ordered PbS₀.₂₅Se₀.₂₅Te₀.₅ [P3m1] was studied in MACE-MPA-0 (machine-learned potential), where its E_form equals -0.4 eV per atom. MoP [P63/mmc] was studied in DFT-LDA (remark: doubtful: it includes the strain energy of another functional's geometry), where its E_form equals -0.7 eV per atom. ordered PbS₀.₅Se₀.₅ [P4/mmm] was studied in GGA-PBE, where its E_form equals -0.5 eV per atom. Within SevenNet-0 (machine-learned potential), tantalum zirconium sulfide (TaZrS₄) [P2/m] (remark: doubtful: it includes the strain energy of another functional's geometry) is found to have an E_form of -1.2 eV per atom. Within GGA-PBE, SnC2O6 [C222] is found to have an E_form of -0.8 eV per atom. silver antimony disulfide [R3m] was studied in GGA-PBE, where its E_form equals -0.1 eV per atom. As measured, AgSbS2 (phase not stated) has a formation enthalpy of -103 kJ/mol (298 K, EMF). Within PET-MAD-S 1.6 (machine-learned potential), ZrSi3Ge4 [Pm] is found to have an E_form of 0.1 eV per atom. Within GGA-PBEsol, zinc blende mercuric telluride is found to have an E_form of -0.1 eV per atom. As measured, it has a formation enthalpy of -7.6 kcal/mol (298 K). Within PBE+U, HoEuGa₆ intermetallic [P6₃/mmc] is found to have an E_form of -0.4 eV per atom. CoNi2Si6 [Cmcm] was studied in revPBE (remark: doubtful: it includes the strain energy of another functional's geometry), where its E_form equals -0.3 eV per atom. scandium yttrium nitride (ScYN₂) [P4/mmm] was studied in DFT-LDA, where its E_form equals -2.1 eV per atom. Within GGA-PBE, AuLi₂AsS₄ [P-42m] (remark: doubtful: it includes the strain energy of another functional's geometry) is found to have an E_form of -0.5 eV per atom. Within r²SCAN, strontium titanium tin oxide (Sr₂TiSnO₆) [P4/mmm] (remark: doubtful: it includes the strain energy of another functional's geometry) is found to have an E_form of -2.9 eV per atom. Within PET-OMat-S+D3(BJ) (machine-learned potential), ScB5N6 [P-62m] is found to have an E_form of -1.1 eV per atom. iron vanadium oxide (FeV₂O₅) [Cmcm] was studied in PBE+U, where its E_form equals -2.2 eV per atom. Mo2S3Se [P-3m1] (P-3m1 order with 5% unlike pairs) was studied in MACE-MPA-0+D3(BJ) (machine-learned potential), where its E_form equals -0.9 eV per atom. Within GGA-PBEsol, ScH2Cl [P6/mmm] is found to have an E_form of -1.2 eV per atom. Within WC, zinc blende tantalum monocarbide is found to have an E_form of -0.1 eV per atom. Experimentally, TaC (rock-salt, Fm-3m) has a formation enthalpy of -144.8 kJ/mol, or -0.7504 eV/atom (298 K). Within PET-OMat-S (machine-learned potential), indium yttrium aluminum nitride (In₂Y₃Al₃N₈) [Pm] is found to have an E_form of -1.0 eV per atom. Nb3Ga2 [P4/mbm] was studied in PW91 (remark: doubtful: it includes the strain energy of another functional's geometry), where its E_form equals -0.3 eV per atom. Within BLYP, a 2D form of InSb₃Te₆ (remark: doubtful: it includes the strain energy of another functional's geometry) is found to have an E_form of -0.1 eV per atom. cubic Laves phase ZrMn₂ was studied in GGA-PBEsol (remark: doubtful: it includes the strain energy of another functional's geometry), where its E_form equals -0.2 eV per atom. Experimentally, ZrMn2 (P63/mmc) has a formation enthalpy of -0.256 eV/atom (powder, high-temperature direct synthesis calorimetry). La2BiInO6 [P-6m2] was studied in TPSS (remark: doubtful: it includes the strain energy of another functional's geometry), where its E_form equals -2.4 eV per atom. potassium graphite (KC₈) was studied in r²SCAN (remark: doubtful: it includes the strain energy of another functional's geometry), where its E_form equals -0.1 eV per atom. As measured, it has a formation enthalpy of -7.8 kcal/mol, or -0.0376 eV/atom (298 K).